Q: What does r2SCAN give for Cr2Ir2Co2GaSi (P-4m2)?
A: The volume is 13 Å³ per atom.

Q: What does r2SCAN give for Li<sub>2</sub>YScS<sub>4</sub> (lithium yttrium scandium sulfide) (P2/m, no. 10) (using the Li<sub>2</sub>YScSe<sub>4</sub> cell parameters)?
A: The VRH shear modulus G is 19.23 GPa, the VRH-averaged elastic modulus E is 47.43 GPa, the isotropic Poisson ratio (VRH) is 0.233, the polycrystalline longitudinal sound velocity is 4.601 km s⁻¹ and the S-wave velocity of the polycrystalline material is 2.715 km s⁻¹.

Q: What does WC give for Pb<sub>2</sub>TeSe (P4/mmm, no. 123)?
A: The mean density of states in a window of roughly ±0.2 eV centred on E<sub>F</sub> is 0.712 states/eV per atom.

Q: What does r2SCAN give for Ti<sub>8</sub>GaC<sub>4</sub> (titanium gallium carbide) (I4/m, no. 87)?
A: The volume is 13 Å³ per atom.

Task: estimate the LDA result for Ba<sub>3</sub>W<sub>2</sub>O<sub>9</sub> (barium tungsten oxide) (R-3m, no. 166) (under 6 GPa).
Answer: calculated E<sub>gap</sub> 2.7 eV

Task: estimate the PBEsol result for intermetallic PdSn<sub>4</sub> (Ccce, no. 68) (+3% axial strain in the [100] direction).
Answer: volume 24 Å³ per atom
As measured, unstrained PdSn4 (Ccce) has a volume of 23.55 Å³/atom (diffraction).

Q: What does r2SCAN give for Nb<sub>2</sub>Mo<sub>2</sub>CN<sub>3</sub> (P3m1, no. 156) (under 3 GPa)?
A: The mean density of states in a window of roughly ±0.2 eV centred on E<sub>F</sub> is 0.366 states/eV per atom.

Task: estimate the r2SCAN result for Ba4CuAuSb2 (P4/mmm).
Answer: formation enthalpy -0.9 eV/atom